{"compound": "BaHfZn2", "space_group": "P4/mmm", "method": "PET-MAD-S 1.6 (machine-learned potential)", "bulk modulus [GPa]": 56}
{"compound": "In2CN", "space_group": "#166", "system": "point defect V_C×, supercell of 28 atoms", "method": "GGA-PBE", "mean radial displacement of the defect's first coordination shell (positive outward) [Å]": 0.097, "largest displacement magnitude among host-lattice atoms [Å]": 0.098}
{"compound": "Li7BiO6", "space_group": "#146", "system": "point defect F_O (5-fold site), substituted fraction x = 1/12", "method": "GGA-PBEsol", "lattice parameter along the a axis [Å]": 5.640, "c [Å]": 15.53, "avg. dopant–NN distance (5 neighbors) [Å]": 2.084, "volumetric strain based on volume per atom [%]": 3.662}
{"compound": "rutile TiO2", "space_group": "P42/mnm", "system": "(100) surface, 11.6 Å film", "method": "optB86b-vdW", "calculated minimum direct band gap [eV]": 2.031, "measured": "bulk TiO2 (rutile, P42/mnm): smallest direct gap = 3.2 eV"}
{"compound": "Al2InGaO6(10-10) slab", "space_group": "#164", "system": "film thickness 8.2 Å", "method": "HSE06@PBE", "electron affinity [eV]": 3.8}
{"compound": "NbMo2S3Se3", "space_group": "#156", "system": "point defect S_Mo× (site 1 of 2), 36-atom supercell, referenced to the pure elements", "method": "PET-OMAD-S (machine-learned potential)", "remark": "doubtful: it includes the strain energy of another functional's geometry", "formation enthalpy [eV]": 5.2}
{"compound": "K2AgInBr6", "space_group": "Fm-3m", "method": "LDA", "maximum zone-centre phonon frequency ω_max of the modelled cell [1/cm]": 197.6}
{"compound": "niningerite (MgS)", "system": "(001) face, film thickness 15.5 Å", "method": "WC", "remark": "doubtful: it includes the strain energy of another functional's geometry", "surface energy [J m⁻²]": 0.5}
{"compound": "24H-CdI2", "system": "freestanding sheet, 2-layer", "method": "SCAN", "calculated minimum direct band gap [eV]": 2.918, "measured": "CdI2 (P63mc): smallest direct gap = 3.8 eV (at an unstated temperature, by optical reflectivity, on a single crystal)"}
{"compound": "BN", "space_group": "#187", "system": "freestanding sheet, 4-layer", "method": "non-SCC DFTB+LJ (tight binding)", "direction-averaged hole mass m_h (harmonic mean) [mₑ]": 0.654}
{"compound": "Sn3N4", "space_group": "P31c", "system": "O substituting for N (site 4 of 4), 1 in 16", "method": "GGA-PBE", "remark": "doubtful: it includes the strain energy of another functional's geometry", "substitution energy E_sub [eV]": -2.5}
{"compound": "InGaAl2N4", "space_group": "#111", "system": "point defect Sn_In, substituted fraction x = 1/4", "method": "RPBE+D3", "remark": "doubtful: it includes the strain energy of another functional's geometry", "substitution energy E_sub [eV]": 1.1}
{"compound": "Sn2GeSiO8", "space_group": "#5", "method": "r²SCAN", "c [Å]": 7.572, "crystallographic density D_x [g cm⁻³]": 4.034, "mean nearest-neighbor separation [Å]": 1.730, "conventional unit-cell parameter β [°]": 90.37, "mean separation ⟨d⟩ between tin and its 4 closest neighbors [Å]": 1.944}
{"compound": "V6GeSi", "space_group": "#200", "system": "point defect Si_Ge×, supercell of 32 atoms", "method": "PW91", "net magnetic moment of the simulation cell (spin only) [μB]": 0.001, "maximum local spin moment [μB]": 0.000}
{"compound": "Cd2PCl", "space_group": "#156", "method": "SevenNet-0+D3(BJ) (machine-learned potential)", "formation energy [eV/atom]": -0.4}
{"compound": "Au2InSb(010) slab", "space_group": "#11", "system": "film thickness 8.6 Å", "method": "r2SCAN+SOC", "remark": "doubtful: it includes the strain energy of another functional's geometry", "surface energy [J m⁻²]": 0.4}
{"compound": "Zr2CN(10-10) slab", "space_group": "#166", "system": "film thickness 3.8 Å", "method": "GGA-PBEsol", "work function φ [eV]": 2.6}
{"compound": "W2MoSi6", "space_group": "#69", "system": "point defect V_Si× (next to 3 Mo, 5 Si and 2 W), supercell of 27 atoms", "method": "GGA-PBEsol", "near-Fermi-level density of states (DOS, window half-width ≈ 0.4 eV) [states/eV per atom]": 0.344}
{"compound": "SrLa", "space_group": "P-6m2", "system": "(11-20) surface, 5.8 Å film", "method": "GGA-PBE", "near-Fermi-level density of states (DOS, window half-width ≈ 0.2 eV) [states/eV per atom]": 1.105}
{"compound": "Ga3AsSb2", "space_group": "Imm2", "system": "(010) surface, 12.9 Å film", "method": "LDA", "E_vac − E_VBM [eV]": 4.7}
{"compound": "WMoTe4", "space_group": "#6", "system": "freestanding sheet, 2-layer", "method": "PBE+D3(BJ)", "density of states at the Fermi level [states/eV per atom]": 0.186}
{"compound": "CrMoCN", "space_group": "#156", "method": "GGA-PBE", "remark": "doubtful", "lattice parameter along the a axis [Å]": 2.812, "c [Å]": 5.439, "crystallographic density D_x [g cm⁻³]": 7.758, "mean nearest-neighbor separation [Å]": 2.086, "minimum atomic pair distance r_min [Å]": 2.049}
{"compound": "cubic perovskite RbMgF3", "method": "SevenNet-0 (machine-learned potential)", "V/N [Å3/atom]": 14}
{"compound": "InGaSSe", "space_group": "#156", "system": "point defect Sb_S (next to 3 Ga), with 25% antimony", "method": "PBE+D3(BJ)", "lattice parameter along the a axis [Å]": 3.820, "c [Å]": 16.45, "avg. dopant–NN distance (3 neighbors) [Å]": 2.760, "volumetric strain based on volume per atom [%]": 2.854}
{"compound": "Cs2KScH6", "space_group": "Fm-3m", "method": "MACE-MPA-0 (machine-learned potential)", "bulk modulus [GPa]": 17}
{"compound": "Cd2HfTiO6", "space_group": "#146", "method": "vdW-DF2", "average electron effective mass [mₑ]": 0.46}
{"compound": "CrTiN2", "space_group": "#123", "method": "LDA", "total magnetic moment per atom [μB per atom]": 0.6}
{"compound": "Al2PAs", "space_group": "#156", "system": "point defect Se_P (site 3 of 3), substituted fraction x = 1/12", "method": "LDA", "calculated width of the largest electronic gap close to E_F [eV]": 0.890, "calculated energy separation between the highest filled and lowest empty states [eV]": 0.000}
{"compound": "CeNiAs", "space_group": "P63/mmc", "system": "neutral Ce vacancy, 24-atom cell", "method": "GGA-PBEsol", "mean radial displacement of the defect's first coordination shell (positive outward) [Å]": 0.005, "largest displacement magnitude among host-lattice atoms [Å]": 0.073}
{"compound": "AuSn2Sb2(100) slab", "space_group": "#41", "system": "film thickness 6.6 Å", "method": "PET-OMat-S (machine-learned potential)", "surface energy [J m⁻²]": 0.2}
{"compound": "TaVO4(010) slab", "space_group": "#65", "system": "film thickness 6.7 Å", "method": "PET-OMat-S (machine-learned potential)", "surface energy [J m⁻²]": 0.5}
{"compound": "InGaAs2", "space_group": "#156", "system": "point defect Ga_As× (next to 4 In), 32-atom supercell, referenced to the pure elements", "method": "revTPSS", "remark": "doubtful: it includes the strain energy of another functional's geometry", "formation enthalpy [eV]": 1.5}